Task: estimate the PBEsol result for ScGa2N3 (Imm2, No. 44).
Answer: theoretical Eg 2.42 eV

Experimentally, unstrained AlN (2H, P63mc) has a band gap of 6.2 eV (direct).
Task: estimate the HSE06 result for aluminum nitride (Fm-3m, No. 225) (+2.4% equibiaxial strain in (001), other strain components zero).
Answer: theoretical Eg 5.41 eV

Q: What does HSEsol give for In4NAs3 (Amm2) (-2.25% biaxial strain in the (001) plane)?
A: The theoretical Eg is 0.00 eV.

Task: estimate the HISS result for PbZn3TeSe3 (Pm).
Answer: theoretical Eg 1.90 eV

Task: estimate the r2SCAN+SOC result for SrMgCu2 (R-3m, No. 166).
Answer: theoretical Eg 0.00 eV

Task: estimate the PBEsol result for Ta2TiCo9 (P-3m1, No. 164) (under biaxial strain of -3% in the (0001) plane).
Answer: theoretical Eg 0.00 eV

Task: estimate the HSE03 result for Rb3YCl6 (R-3, No. 148).
Answer: theoretical Eg 6.21 eV

Task: estimate the HSE12s result for DyPtSi3 (I4mm, No. 107).
Answer: theoretical Eg 0.00 eV

Task: estimate the HSE06 result for HfZr5Rh4Cu2 (I4mm) (+3% biaxial strain in the (110) plane).
Answer: theoretical Eg 0.00 eV

Task: estimate the r2SCAN result for ordered CdIn0.5Al1.5O4 (R-3m, No. 166).
Answer: theoretical Eg 2.48 eV

Task: estimate the PBEsol result for NiPd4Al5 (P4/mmm, No. 123).
Answer: theoretical Eg 0.00 eV

Task: estimate the LDA+U result for Eu2AgMg (Amm2, No. 38).
Answer: theoretical Eg 0.00 eV

As measured, unstrained SiC (6H, P63mc) has a band gap of 3.0 eV (300 K).
Task: estimate the r2SCAN+D4 result for SiC (I212121) (+1% biaxial strain in the (001) plane).
Answer: theoretical Eg 0.00 eV

As measured, PbCl2 (Pnma) has a band gap of 4.86 eV (probably a direct gap, at an unstated temperature, from optical spectra, on microcrystals embedded in NaCl).
Q: What does vdW-DF2 give for lead chloride (P21/m, No. 11) (+1.5% equibiaxial strain in (100), other strain components zero)?
A: The theoretical Eg is 3.35 eV.

Task: estimate the optB86b-vdW result for IrSnSe4 (C2/m, No. 12) (+1.6% equibiaxial strain in (100), other strain components zero).
Answer: theoretical Eg 0.00 eV

Q: What does TASK give for Ra3SrSe4 (Cmmm, No. 65) (same cell size and shape as Ra3SrS4)?
A: The theoretical Eg is 3.39 eV.